Calculated properties

formula; symmetry; system; method; remark; magnetization M [Bohr magnetons per atom]; expt.
tetragonal erbium iron boride (ErFe₂B₂); I4/mmm, No. 139; (100) slab, 7.1 Å film; DFT-PBEsol; -; 1.05; -
Cu3Au-type PtNi₃; -; (111) slab, 6.2 Å film; DFT-PBEsol; -; 0.66; -
tetragonal intermetallic Fe₂Pt₂Ni₃; I4/mmm, No. 139; (001) slab, 12.4 Å film; BLYP+SOC; -; 1.15; -
monoclinic nickel platinum fluoride (Ni₂PtF₈); C2/m, No. 12; (001) slab, 8.3 Å film; DFT-r2SCAN; not the ground state; 0.36; -
tetragonal intermetallic WCo₃; I4/mmm, No. 139; (100) slab, 5.3 Å film; DFT-PBEsol; -; 0.49; -
Pt4NiCu4; I4/mmm; (001) surface, 3.7 Å film; DFT-PBEsol; -; 0.16; -
BaMn2Ge2; I4/mmm; (100) surface, 4.0 Å film; HSEsol; -; 1.60; -
MnNiSn; P63/mmc; (11-20) surface, 6.5 Å film; DFT-PBEsol; -; 1.19; -
Sr2CeIrO6; P21/c; -; DFT-HSE06; -; 0.10; -
orthorhombic indium manganese fluoride (InMnF₃); Ama2, No. 40; (100) slab, 4.1 Å film; DFT-HSE06; not the ground state; 1.00; -
FeCo5Al6; Cmmm; (010) surface, 6.0 Å film; DFT (LDA); -; 0.22; -
cubic sodium rhodium fluoride (NaRhF₆); Fm3̄m, No. 225; (001) slab, 12.5 Å film; DFT-PBEsol; -; 0.25; -
Pt4Pd5Zn4; -; (110) film, about 14 Å thick (on the ordered crystal's own axes), with Ni for the outermost Pt; DFT-PBEsol; -; 0.05; -
intermetallic Y₂Pt₄InAl; -; (101̄0) surface slab, about 8 Å thick, with Co for the outermost Pt; DFT-HSE06; -; 0.47; -
orthorhombic intermetallic CoPt₂; Cmcm, No. 63; -; DFT-PBEsol; -; 0.85; -
hexagonal intermetallic GdCd₃; P6₃/mmc, No. 194; -; DFT-PBEsol; -; 1.82; -
monoclinic potassium iron nickel chloride (K₂FeNiCl₆); C2, No. 5; -; M06-SX; -; 0.60; -
trigonal molybdenum ruthenium iridium oxide (MoRuIrO₆); P3m1, No. 156; -; DFT-HSE06; -; 0.21; -
InMnGaF6; P312; (11-20) surface, 10.9 Å film; HISS; -; 0.56; -
TiCo2Si; Fm-3m; -; OFR2; -; 0.50; net moment = 0.49 μB/atom (at 5 K, by SQUID magnetometry, on a polycrystal)
trigonal molybdenum manganese aluminum carbide (Mo₃MnAl₂C₂); P3m1, No. 156; (112̄0) slab, 4.4 Å film; HISS; -; 0.45; -
orthorhombic silver cobalt fluoride (AgCoF₄); Cmmm, No. 65; (010) slab, 10.9 Å film; PBEsol+U; not the ground state; 0.67; -
orthorhombic intermetallic Co₆Fe₃AlIn₂; Immm, No. 71; -; r2SCAN+rVV10; -; 1.34; -
rhombohedral cobalt osmium fluoride (CoOsF₆); R3̄, No. 148; (112̄0) slab, 7.8 Å film; HISS; -; 0.79; -